Ta6VFe (I4/mmm, #139); r2SCAN meta-GGA; net magnetic moment: 0.16 μB/atom
MgCoGe (P4/nmm, #129); r2SCAN meta-GGA; unscreened plasma energy of free electrons: 4.47 eV; least unscreened plasma energy over polarisations: 4.35 eV; lowest plasmon: 16.77 eV; plasmonic quality −ε1/ε2 at 633 nm: 0.16; sunlight absorbed by an opaque piece: 47 %; daylight through a 10 nm film: 37 %
C10H24N2O4 (C2/m, #12); r²SCAN + spin-orbit coupling; r2SCAN gap with the coupling: 4.08 eV
Nb6RhPt (Pm-3, #200); r2SCAN meta-GGA; states at Fermi level with spin-orbit coupling: 0.85 per eV per atom; cohesive energy with spin-orbit coupling: 6.46 eV/atom
ZrNiRhZn (F-43m, #216); r2SCAN meta-GGA; electrons per atom (filled shells, Zn 3d): 10; band centre from the Fermi level (filled shells, Zn 3d): -7.24 eV
CeHoH2I4 (P-6m2); r²SCAN+rVV10 shifted to the HSE06 gap; refractive index at 589 nm (across c): 2.16; refractive index at 589 nm (along c): 2.12
TiTa2Nb (Fm-3m, #225); r2SCAN meta-GGA; unscreened plasma energy of free electrons: 7.11 eV; lowest plasmon: 13.60 eV; plasmonic quality −ε1/ε2 at 633 nm: 0.25; sunlight absorbed by an opaque piece: 35 %; daylight through a 10 nm film: 35 %; mean interband ε2 from 800 to 2500 nm: 26
BaSrAg2S2F2 (P4mm, #99); r2SCAN meta-GGA; bulk over shear modulus: 2.15; longitudinal sound speed: 4.19 km/s; transverse sound speed: 2.24 km/s; mean sound speed: 2.51 km/s; Debye temperature: 275 K; minimum lattice thermal conductivity: 0.66 W/(m K)
La2RuAu (P4/mmm); r2SCAN meta-GGA; mean interband ε2 from 800 to 2500 nm: 26
SrNiSn2 (Cmcm, #63); r2SCAN meta-GGA; interband ε2 (0.5 eV): 42; interband ε2 (0.75 eV): 27; interband ε2 (1 eV): 19; interband ε2 (1.25 eV): 15; interband ε2 (1.5 eV): 14; interband ε2 (2 eV): 11
Sr2(PO4)Cl (Pbcm, #57); r2SCAN meta-GGA; mean Bader basin volume (Sr): 17.1 Å³; mean Bader basin volume (P): 2.8 Å³; mean Bader basin volume (O): 16.1 Å³; mean Bader basin volume (Cl): 31.8 Å³
LiBaPd2Ge2 (P-3m1); r2SCAN meta-GGA; mean Bader charge (Li): 0.86 e; mean Bader charge (Ba): 1.26 e; mean Bader charge (Pd): -0.79 e; mean Bader charge (Ge): -0.27 e
Ni15In4Si (P4/mmm, #123); r2SCAN meta-GGA; volume: 12.2 Å³/atom
copper monoxide (P42/mmc, #131); r2SCAN meta-GGA; electron mass (in the ab plane): 1.4 m_e; electron mass (along c): 1.4 m_e
Hf2ZnN (Cmcm, #63); r2SCAN meta-GGA; absorption of a small sphere in water (400 to 700 nm): 15 μm²/μm³; absorption of a small sphere in water (700 to 1350 nm): 5.3 μm²/μm³
rhodium(III) oxide hydroxide (Pmn21, #31); r²SCAN + spin-orbit coupling; valence spin splitting: 18 meV; conduction spin splitting: 0.00 meV
La2AgBiS5 (Pnma, #62); r2SCAN meta-GGA; hole mass (along a): 0.58 m_e; hole mass (along c): 0.89 m_e; hole mass (along b): 1.1 m_e
TlGdSeS (R3m); r²SCAN+rVV10; electrons per atom (filled shells, Se 4p): 4.6; band centre from the valence band top (filled shells, Se 4p): -2.32 eV; electrons per atom (filled shells, S 3p): 4.7; band centre from the valence band top (filled shells, S 3p): -2.69 eV
CuTcF7 (C2/c); r²SCAN+U; quadrupole coupling size (Tc): 31.3 MHz; highest NQR line (Tc): 4.90 MHz
FrCrV2O7 (P2/c, #13); HSE06 hybrid DFT; calculated least direct gap: 3.29 eV; calculated band gap with spin-orbit coupling: 3.13 eV
zinc orthosilicate (Pnma, #62); r2SCAN meta-GGA; volume: 10.5 Å³/atom; vs lab value: Zn2SiO4 (R-3): volume = 12.42 Å³/atom (diffraction)
BaLaS2 (P63/mmc, #194); r²SCAN+rVV10; reflectance (450 nm): 9 %; reflectance (550 nm): 10 %; reflectance (633 nm): 9 %; reflectance (650 nm): 7 %
MgPd3 (P63/mmc, #194); r2SCAN meta-GGA; absorption of a small sphere in water (400 to 700 nm): 19 μm²/μm³; absorption of a small sphere in water (700 to 1350 nm): 5.6 μm²/μm³
Y6RuCl10 (P-1); r²SCAN+rVV10 shifted to the HSE06 gap; calculated onset above band gap: 0.09 eV; onset of direct absorption at 10 per μm: 1.09 eV; direct absorption at 589 nm: 10 per μm; efficiency of an ideal solar cell 0.5 μm thick by direct absorption: 20.1 %